Computed values

GGA-PBE run on Sr₂HfZrO₆ [Amm2, No. 38] (remark: doubtful) finished: m_h* (harmonic average over directions) = 1.344 m_e
r²SCAN run on rock-salt HgSe [Fm-3m] finished: bulk modulus B_0 = 67 GPa; vs measured: HgSe (F-43m): bulk modulus 51.66 GPa (ultrasonic elastic constants)